| crystal | symmetry | system | functional | remark | valence band maximum below the vacuum level [eV] | experiment |
|---|---|---|---|---|---|---|
| Ga3P2As | I-4m2 | (100) surface, 5.8 Å film | PBE | - | 5.13 | - |
| In3P2As | Imm2 | (100) surface, 6.3 Å film | PBEsol | - | 5.11 | - |
| γ-SnF2 | P41212 | (001) surface, 10.2 Å film | PBE0@PBE | - | 6.60 | - |
| ZnO(10-10) surface | - | 5.6 Å thick | PBE+D4 | - | 5.88 | ionisation energy 8 eV ((10-10) face) |
| Y3Sc2InN6 | - | (010) thin film, thickness ≈ 7 Å, indexed as {110} in the underlying tetragonal cell, La substituted for the outermost Y | PBEsol | - | 2.08 | - |
| HfZrO4 | Pmmn | (100) surface, 5.4 Å film | PBEsol | - | 4.70 | - |
| ScInN2 | P3m1 | (11-20) surface, 5.3 Å film | r²SCAN+D3(BJ)-ATM | - | 4.54 | - |
| alpha-GeSe | - | freestanding sheet, 2-layer slab | LDA | - | 4.46 | GeSe (orthorhombic (GeS-type, Pnma)): ionisation energy 5.47 eV (photoemission) |
| TiW2SSe5 | - | freestanding sheet | PBE | - | 5.56 | - |
| β-LiAsSe2(010) surface | - | 5.4 Å thick | revPBE+D3(BJ) | - | 5.18 | - |
| Sn2SSe | No. 26 | freestanding sheet, 2-layer slab | LDA | doubtful | 4.71 | - |
| BiSbSTe2 | No. 160 | freestanding sheet, 2-layer slab | PBE+D3(BJ) | doubtful | 4.38 | - |